With PBEsol, we obtain for indium pyrosilicate (In2Si2O7) in C2/m, no. 12 a volume of 12.0 Å3/atom. When In2Si2O7 (C2/m) is measured, the volume is 11.89 Å³/atom (300 K, diffraction). With PBEsol, we obtain for RbKTl2Br4 in P2/m, no. 10 a volume of 36.6 Å3/atom. Calculations on Cd4Zn3S5Te2 in R3m (at 4.5 GPa) with HSE06 yield a volume of 23.8 Å3/atom. Calculations on tribarium silicate (Ba3SiO5) in I4/mcm, no. 140 with PBEsol yield a volume of 16.2 Å3/atom. Experiment gives Ba3SiO5 (I4/mcm) a volume of 16.62 Å³/atom (diffraction). With rVV10, we obtain for LuHAt2 in P63/mmc, no. 194 a volume of 27.8 Å3/atom. Calculations on Sc2Ga3N5 in Imm2 with r2SCAN yield a volume of 12.5 Å3/atom. With SevenNet-0 (machine-learned potential), we obtain for As2TlO4F in C2/m (remark: doubtful: it relaxed to a cell whose proportions differ from the given one's by over 8%) a volume of 14.2 Å3/atom. With PBEsol, we obtain for Au4In7Pd in P-43m, no. 215 a volume of 22.4 Å3/atom.